Computed values

crystal  space group  case  expt.  functional  result
orthorhombic TaPd2  Immm, orthorhombic  -  -  r²SCAN  E_f -0.46 eV atom⁻¹
tetragonal Cs2Cu2TiSe4  P4_2/mcm, tetragonal  -  volume 27.08 Å³/atom (153 K, diffraction)  HSEsol  average volume per atom 26.7 Å³/atom
trigonal CoPO4  P3_121, trigonal  -  -  r2SCAN+U  density 3.15 g cm⁻³; energy above the convex hull of competing phases 56 meV atom⁻¹
hexagonal TaNiSi  P-62m, hexagonal  -  -  PBE  net spin moment 0.00 Bohr magnetons per atom
monoclinic Cu2MgTiO4  C2/c, monoclinic  -  -  HSE06  calculated electronic band gap 2.74 eV
tetragonal NaCuSe  P4/nmm, tetragonal  -  -  optB86b-vdW  net spin moment 0.00 Bohr magnetons per atom
MnSb2O6  P-31m  -  saturation moment per atom 0.5444 μB (powder, in a saturating field, 2.4 K, pulsed-field magnetisation up to 25 T); MnSb2O6 (trigonal chiral P321): ordered moment 4.6 μB (for Mn, 2.6 K, neutron powder diffraction)  r2SCAN+U  largest site-resolved magnetic moment 4.37 μB; saturation magnetization 0.00 T; E(lowest non-FM order) − E(FM) -3 meV per magnetic atom
tetragonal Na3Pd2Hg3  I-42d, tetragonal  -  -  r²SCAN  average volume per atom 19.9 Å³/atom
PbFCl-type LaSeF  -  -  -  PBE  E_f -2.99 eV atom⁻¹
orthorhombic TlLuSI2  Pnma, orthorhombic  -  -  PBE  density 6.18 g cm⁻³; energy above the convex hull of competing phases 43 meV atom⁻¹; cohesion energy 3.66 eV atom⁻¹
tetragonal Li2HfN2  P4_2/nnm, tetragonal  -  -  r²SCAN  net spin moment 0.00 Bohr magnetons per atom
NbVN  P4/nmm  no spin  -  r²SCAN  shear modulus G 153 GPa; Young's modulus (Y) 388 GPa
orthorhombic NOI  Pnma, orthorhombic  -  -  r²SCAN  electronic dielectric permittivity ε_el (r2SCAN meta-GGA) 6.81
monoclinic CoSbOF3  C2/m, monoclinic  -  -  r2SCAN+U  density 4.64 g cm⁻³; energy above the convex hull of competing phases 46 meV atom⁻¹
hexagonal Li3AgGe  P-6m2, hexagonal  -  -  r2SCAN+rVV10  average volume per atom 15.8 Å³/atom
LiAuIn2Te4  I-4  -  -  HSE06  calculated E_g^dir 1.18 eV
rhombohedral WTe2  R-3m, rhombohedral  -  WTe2 (Pmn21): band gap 0.07 eV (nanostructure, 1 layer, micro-focus laser ARPES at 30-40 K)  HSE06  calculated electronic band gap 1.35 eV
LaSc(BO3)2  R-3c  -  -  r²SCAN  E_f -3.30 eV atom⁻¹
rhombohedral LiNbO3  R-3, rhombohedral  -  LiNbO3 (R3c): formation enthalpy -1338 kJ/mol, or -2.774 eV/atom  HSE06  E_f -2.59 eV atom⁻¹
hexagonal TmMg3Te4  P6_3/mmc, hexagonal  -  -  a learned potential, which relaxed it where DFT didn't  relaxed volume (MLIP only) 27.07 Å³/atom; ML-potential formation energy at its own relaxed geometry -1.122 eV atom⁻¹; energy above hull after MLIP-only relaxation 64 meV atom⁻¹
monoclinic Li2Fe5S8  C2/m, monoclinic  -  -  r²SCAN  largest site-resolved magnetic moment 3.53 μB; saturation magnetization 0.18 T; magnitude of the spin polarization at the Fermi level 85 %; E(lowest non-FM order) − E(FM) -390 meV per magnetic atom
Sr2NiIrO6  I4/m  -  -  r²SCAN  net spin moment 0.00 Bohr magnetons per atom
LaCu3Mn4O12  Im-3  -  -  r²SCAN  E_f -1.91 eV atom⁻¹
tetragonal K2AsBr5  I4mm, tetragonal  -  -  HSEsol  calculated E_g^dir 3.60 eV; density 3.40 g cm⁻³; energy above the convex hull of competing phases 27 meV atom⁻¹
tetragonal TlMn2F6  I-4m2, tetragonal  -  -  r2SCAN+U  E_f -2.67 eV atom⁻¹
hexagonal PtB  P-6m2, hexagonal  -  -  PBE  E_f 0.08 eV atom⁻¹
Ta3Fe5B2  P4/mbm  -  -  r²SCAN  density 12.36 g cm⁻³; energy above the convex hull of competing phases 120 meV atom⁻¹; cohesion energy 6.22 eV atom⁻¹; density of states at the Fermi energy 0.29 per eV per atom
orthorhombic BaMg2P2  Pnma, orthorhombic  -  -  r2SCAN+rVV10  net spin moment 0.00 Bohr magnetons per atom
rhombohedral Na4NbS2F3  R3m, rhombohedral  -  -  HSE06+D3  average volume per atom 13.9 Å³/atom
monoclinic LiMnAlF7  Cc, monoclinic  -  -  r2SCAN+U  density 3.50 g cm⁻³; energy above the convex hull of competing phases 36 meV atom⁻¹
monoclinic Tl2PbSnS4  Cc, monoclinic  -  -  r2SCAN+rVV10  calculated electronic band gap 1.52 eV
rocksalt CsBr  Fm-3m, cubic  -  CsBr (Pm-3m): cohesive energy 591 kJ/mol, or 3.06 eV per atom (heats of formation); CsBr (cubic, Pm-3m): density 4.44 g/cm³  r2SCAN+rVV10  density 3.75 g cm⁻³; cohesion energy 3.15 eV atom⁻¹